With r²SCAN+rVV10, we obtain for C14H16N2O6Zn [P-1] a V/N of 9.2 Å^3/atom. When C14H16N2O6Zn (P-1) is measured, the volume is 9.54 Å³/atom (298 K, diffraction).

With r2SCAN, we obtain for Fe3MgB4 [Cmcm] a V/N of 8.8 Å^3/atom.

With r2SCAN, we obtain for Hf2MoZn [P4/mmm] a V/N of 18.2 Å^3/atom.

Calculations on Cs2IBr7 [I4/mmm] with r²SCAN+rVV10 yield a V/N of 40.4 Å^3/atom.

Calculations on HfZrAu6 [Pmm2] with r2SCAN yield a V/N of 18.1 Å^3/atom.

With r2SCAN, we obtain for Cu2Yb [Imma] a V/N of 17.4 Å^3/atom. In experiments on it, the volume is 18.22 Å³/atom (diffraction).

With r2SCAN, we obtain for NiBa2N2 [I4/mmm] a V/N of 21.4 Å^3/atom.

With r2SCAN, we obtain for HfCd2BiO6 [R3] a V/N of 13.6 Å^3/atom.

With r2SCAN, we obtain for Al3Au4Cu2 [C2/c] a V/N of 15.6 Å^3/atom.

Calculations on Na3PTe4 [I-43m] with r²SCAN+rVV10 yield a V/N of 29.8 Å^3/atom.

With r²SCAN+rVV10, we obtain for ZnCs3Br5 [I4/mcm] a V/N of 37.7 Å^3/atom.

Calculations on RuFeLa2Si2 [P-4m2] with r2SCAN yield a V/N of 20.9 Å^3/atom.

Calculations on tetragonal rubidium hexaiodotellurate with r²SCAN+rVV10 yield a V/N of 42.6 Å^3/atom.

Calculations on ZnZr2ScN [P4/mmm] with r2SCAN yield a V/N of 17.2 Å^3/atom.

With r2SCAN, we obtain for Zn2AuBa8 [C2/m] a V/N of 51.3 Å^3/atom.

Calculations on MoNaSiO5 [C2/c] with r²SCAN+U yield a V/N of 11.9 Å^3/atom.

Calculations on C10H10ClN3O2S [P-1] with r²SCAN+rVV10 yield a V/N of 10.2 Å^3/atom.

Calculations on Pd14PtBi [Amm2] with r2SCAN yield a V/N of 15.5 Å^3/atom.

With r2SCAN, we obtain for BiAu6AgBa2 [C2/m] a V/N of 26.7 Å^3/atom.

With r²SCAN+rVV10, we obtain for AgOs2F12 [P-1] a V/N of 13.8 Å^3/atom.

Calculations on Ni14NbSb [P4/mmm] with r2SCAN yield a V/N of 11.4 Å^3/atom.

Calculations on UScMg2N4 [P2/m] with r2SCAN yield a V/N of 12.0 Å^3/atom.

With r2SCAN, we obtain for Li3PuO4 [I4/mmm] a V/N of 10.3 Å^3/atom.

Calculations on Zn4Ag2Pd2Ba3 [P-3m1] with r2SCAN yield a V/N of 26.4 Å^3/atom.

Calculations on PmPr2Cs3Se6 [C2/m] with r²SCAN+rVV10 yield a V/N of 34.4 Å^3/atom.

With r²SCAN+rVV10, we obtain for Rb6TeI2Br2 [C2/m] a V/N of 50.8 Å^3/atom.

Calculations on MnCs3Cl5 [I4/mcm] with r²SCAN+U+rVV10 yield a V/N of 33.8 Å^3/atom.

With r2SCAN, we obtain for RuMg2NaH7 [P63/mmc] a V/N of 9.8 Å^3/atom.

Calculations on CaAuSe2O6 [C2/c] with r2SCAN yield a V/N of 15.3 Å^3/atom.

Calculations on Ni5MnSe [P4/mmm] with r2SCAN yield a V/N of 12.3 Å^3/atom.

Calculations on Ru4UB4 [I41/acd] with r2SCAN yield a V/N of 11.6 Å^3/atom. Experiment gives Ru4UB4 (I41/acd) a volume of 11.58 Å³/atom (diffraction).

Calculations on SnK2I2Cl2 [C2/m] with r²SCAN+rVV10 yield a V/N of 37.0 Å^3/atom.